Simulation summary

With GGA-PBEsol, we obtain for Sc2InBN4 [R3m] a volume of 10.1 Å³/atom.
Calculations on NaGeSb [P3m1, No. 156] with MS2 yield a volume of 27.4 Å³/atom.
With optB88-vdW, we obtain for PtAgCu2 [Cmmm] a volume of 14.5 Å³/atom.
With GGA-PBEsol, we obtain for Sn2Cd3S2Te3 [R-3m, No. 166] a volume of 25.4 Å³/atom.
With r²SCAN+rVV10, we obtain for Ti2Ag2Cu2InAl [P-4m2, No. 115] a volume of 15.5 Å³/atom.
Calculations on CdI2-type silicon disulfide [P-3m1, No. 164] (+0.75% uniaxial strain parallel to [11-20]) with r²SCAN+rVV10 yield a volume of 18.3 Å³/atom. Measurements on unstrained SiS2 (I-42d) find a volume of 21.34 Å³/atom (diffraction).
With GGA-PBEsol, we obtain for Sc2CoRu2Ir [C2/m] a volume of 15.2 Å³/atom.
Calculations on MgBi2O6 [C2/m] with optB88-vdW yield a volume of 14.0 Å³/atom.
With GGA-PBEsol, we obtain for Si4C3Ge [Pmm2, No. 25] (ε_biax = +1% in the (001) plane) a volume of 12.4 Å³/atom.
With r²SCAN, we obtain for LiThNTe [R-3m, No. 166] a volume of 21.6 Å³/atom.
With HSE06, we obtain for Ga2NP [R3m, No. 160] (ε_biax = +3% in the (0001) plane) a volume of 16.4 Å³/atom.
Calculations on AlBN2 [P-4m2, No. 115] (ε_biax = +2% in the (001) plane) with r²SCAN yield a volume of 8.2 Å³/atom.
Calculations on K2InGaS4 [I-4, No. 82] with GGA-PBEsol yield a volume of 26.5 Å³/atom.
With HSE06, we obtain for Bi2O2Se [I4/mmm] (at 7.5 GPa) a volume of 17.1 Å³/atom. In the lab, Bi2O2Se (I4/mmm) at ambient pressure shows a volume of 18.49 Å³/atom (diffraction).
With GGA-PBEsol, we obtain for Y4CS2 [Cmmm, No. 65] a volume of 21.9 Å³/atom.
Calculations on GeBiTe3 [R-3, No. 148] with PBEsol+D3(BJ) yield a volume of 30.9 Å³/atom.
With GGA-PBEsol, we obtain for NbPtGa [F-43m, No. 216] (-1% uniaxial strain parallel to [001]) a volume of 17.9 Å³/atom.
With SCAN+rVV10, we obtain for Nb2Ni [P63/mmc] a volume of 15.3 Å³/atom.
With BEEF-vdW, we obtain for Al2SeS [P3m1, No. 156] a volume of 25.1 Å³/atom.
Calculations on Sc2Zr2CoNiZn2 [I4mm] (at 2 GPa) with GGA-PBEsol yield a volume of 16.3 Å³/atom.
With GGA-PBEsol, we obtain for Ba2InO4 [I4/mmm, No. 139] a volume of 16.6 Å³/atom.
Calculations on Mg2Cu3Bi [R-3m, No. 166] with vdW-DF-cx yield a volume of 17.9 Å³/atom.
Calculations on Pb2Ti3O8 [C2/m, No. 12] (ε_biax = +1.5% in the (010) plane) with SevenNet-l3i5 (machine-learned potential) yield a volume of 14.5 Å³/atom.
Calculations on MgZn3S2Te2 [C2] (-0.8% uniaxial strain along [100]) with PET-OMat-S (machine-learned potential) yield a volume of 25.3 Å³/atom.